HgMgSeTe [No. 156] by DFT (PBEsol) => density 5.796 g/cm^3, average distance from each atom to its closest neighbor 2.650 Å, cell length a 4.448 Å, c lattice constant 7.215 Å, mean Mg-site bond distance (CN = 4) 2.709 Å
NaCl-type SnSe, biaxially strained by +2% in the (001) plane, cell otherwise fixed by DFT (PBEsol) => strain energy 8.806 meV/atom, average in-plane normal stress (+ tensile, − compressive) 2.783 GPa
SiSn [P3m1], -1.5% biaxial strain in the (0001) plane by DFT (PBE) (remark: doubtful: the gap is so narrow that the bands may be inverted) => m_h* (harmonic average over directions) 0.086 m₀
ZrSiO4 [No. 65] by DFT (r2SCAN) (remark: doubtful: it includes the strain energy of another functional's geometry) => formation energy -3.1 eV atom⁻¹; vs experiment: ZrSiO4 (I41/amd): formation enthalpy = -2024 kJ/mol (298 K, NIST-JANAF thermochemical tables)
CoRu2PtSi4 [No. 6] by DFT (LDA) => atomic volume 13 A^3/atom
Mo4SeTe7 [Pm] by rVV10 => electron effective mass 0.64 m₀
Ni2PdCoGe4 [No. 6] by DFT (PBEsol) => cell length a 5.470 Å, length of lattice vector b 3.367 Å, c lattice constant 5.926 Å, density 8.723 g/cm^3, average distance from each atom to its closest neighbor 2.348 Å, β angle of the conventional unit cell 90.32 deg
HfNb2Si6 [No. 21] by DFT (PBE) (remark: doubtful: it includes the strain energy of another functional's geometry) => formation energy -0.5 eV atom⁻¹
Ga3InO6 [No. 8], pressurized to 1.5 GPa by GFN1-xTB (tight binding) => atomic volume 12 A^3/atom
WMoS2Se2, sheet, +1.6% uniaxial strain along a shortest lattice vector by DFT (r2SCAN) => minimum optical phonon frequency ω_min at the Γ point (imaginary modes negative) 117.0 1/cm
HfAl2BaO6 [No. 155] by DFT (PBE) (remark: doubtful: it includes the strain energy of another functional's geometry) => formation energy -2.8 eV atom⁻¹
KAs4O6I [P6/mmm], +0.5% biaxial strain in the (0001) plane by SCAN => electron effective mass 0.37 m₀
Ta4O5S5 [No. 2] by LAK => computed band gap E_g 0.0 eV
La2Cu2ZnSn [Pc] by DFT (r2SCAN) => density of states within about 0.4 eV of the Fermi energy 0.708 states/eV per atom
AlBN2 [Amm2], at 4 GPa by rev-vdW-DF2 => maximum first-shell N–neighbour separation r_max 1.557 Å, ΔV/V -8.374 %
Bi2MnTe4, 2D sheet by hybrid DFT (HSE06) => maximum local spin moment 4.431 Bohr magnetons
Ni2Fe [No. 139], fixed PtNi2 cell by PET-OMat-S (machine-learned potential) => minimum optical phonon frequency ω_min at the Γ point (imaginary modes negative) 144.0 1/cm
WC-type WN by DFT (PBEsol) => cell length a 2.847 Å, c lattice constant 2.878 Å, density 16.26 g/cm^3, average distance from each atom to its closest neighbor 2.185 Å, d_min(W–first shell) 2.185 Å, maximum first-shell W–neighbour separation r_max 2.185 Å; vs experiment: a = 2.893, c = 2.826 Å (hexagonal, WC type (Bh), possibly oxygen-containing), density = 15940 kg/m³ (hexagonal)
GeSiO4 [No. 5] by MACE-MPA-0+D3(BJ) (machine-learned potential) => atomic volume 15 A^3/atom
RuGe2 [No. 64], biaxial ε_∥ = -1%, (001) plane by BLYP => computed band gap E_g 0.0 eV
W7Na [No. 115], biaxial ε_∥ = +1.5%, (110) plane by DFT (PBE) => cell length a 5.071 Å, c lattice constant 5.218 Å, density 16.22 g/cm^3, average distance from each atom to its closest neighbor 2.614 Å, d_min(Na–first shell) 2.609 Å, maximum first-shell Na–neighbour separation r_max 3.153 Å
MoWO6 [No. 4], uniaxial strain ∥ [010]: -2.25% by DFT (PBEsol) => computed direct band gap 1.489 eV
CsCl-type RbI, biaxial ε_∥ = -2%, (001) plane by DFT (PBE) => atomic volume 44 A^3/atom; vs experiment: unstrained RbI (Fm-3m): volume = 49.47 Å³/atom (diffraction)
Al2B3N2P3 [No. 8], +3% uniaxial deformation along [010], cell otherwise fixed by DFT (LDA) => average distance from each atom to its closest neighbor 1.774 Å, d_min(N–first shell) 1.497 Å, maximum first-shell N–neighbour separation r_max 1.922 Å